Q: What does PBEsol+DMFT give for Ag2CrGaF8 (space group Cmmm)?
A: The largest long-lived d-shell local moment in the paramagnetic state is 2.942 μB and the maximum instantaneous local moment of a d shell is 3.020 μB.

Q: What does DFT (LDA) give for the (100) surface of Zr3GeO (space group Cmcm) (7.0 Å thick)?
A: The density of states within about 0.2 eV of the Fermi energy is 0.729 states/eV per atom.

Task: estimate the optB88-vdW result for a neutral Sc vacancy (14-fold site) in Sc3Pd4Ag (space group R-3m) (32-atom cell).
Answer: density of states within about 0.4 eV of the Fermi energy 0.580 states/eV per atom

Q: What does DD-RSH-CAM give for the Cd_Zn defect in stannite CuZn2InS4 (space group I-42m) (Cd doping level: 6.25%) (remark: doubtful: the k-mesh, or the interpolation on it, may be too coarse)?
A: The theoretical largest gap near E_F is 2.673 eV and the theoretical highest occupied to lowest unoccupied eigenvalue gap is 2.673 eV.

Q: What does Hartree-Fock give for GdSF (space group P4/nmm)?
A: The theoretical largest gap near E_F is 8.008 eV and the theoretical highest occupied to lowest unoccupied eigenvalue gap is 8.008 eV.
In the lab, it shows a band gap of 2.53 eV (optical absorption edge).

Q: What does DFT-HSE06 give for the Vac_Fe^0 defect (next to 1 Co and 11 Ni) in Fe3CoNi8 (space group Cmmm) (24-atom supercell, elemental reference states) (remark: doubtful: it includes the strain energy of another functional's geometry)?
A: The E_form is 2.58 eV.

Task: estimate the MACE-MPA-0 (machine-learned potential) result for Ti2FeIr2PdZn2 (space group P-4m2) (remark: doubtful: it relaxed to a cell whose proportions differ from the given one's by over 8%).
Answer: V/N 14.1 A^3/atom

Task: estimate the TM result for the (100) surface of CrRu2 (space group Pnma) (10.3 Å film).
Answer: work function Φ 4.50 eV

Task: estimate the r2SCAN+SOC result for the H_i^0 defect in Sc4Pt2AuAg (space group R-3m) (32-atom supercell, elemental reference states) (remark: doubtful: it includes the strain energy of another functional's geometry).
Answer: E_form 0.01 eV

Task: estimate the DFT-HSE06 result for BaCa4Te5 (space group C2/m).
Answer: V/N 34.6 A^3/atom

Q: What does DFT-r2SCAN give for the Ge_Co defect in Co2AlSi2 (space group P-3m1) (1-in-12 replacement)?
A: The length of lattice vector a is 3.956 Å, the c-axis lattice parameter is 4.579 Å, the mean distance between the dopant and its 11 nearest neighbours is 2.596 Å and the relative variation of the volume per atom is 3.155 %.

Q: What does DFT-r2SCAN give for the (110) surface of Ta5W4Pt (space group P4/mmm) (4.6 Å thick)?
A: The work function Φ is 4.65 eV.

Task: estimate the OFR2 result for InTaO4 (space group C2/m) (remark: doubtful: it includes the strain energy of another functional's geometry).
Answer: formation enthalpy -2.41 eV/atom

Q: What does DFT-HSE06 give for the (10-11) surface of In (space group P63/m) (8.2 Å thick) (remark: doubtful: it includes the strain energy of another functional's geometry)?
A: The surface energy per unit area is 0.30 J/m².
Experimentally, In (I4/mmm) has a mean surface energy of 0.6 J/m².

Q: What does DFT (LDA) give for the (0001) surface of C40 NbSi2 (space group P6222) (8.8 Å film)?
A: The density of states within about 0.2 eV of the Fermi energy is 0.784 states/eV per atom.

Q: What does DFT-PBEsol give for Heusler MnFe2Al (space group Fm-3m) (remark: not the ground state)?
A: The magnetic moment per atom is 0.50 μ_B/atom.
Experiment gives it a saturation moment per atom of 0.295 μB (spontaneous magnetisation).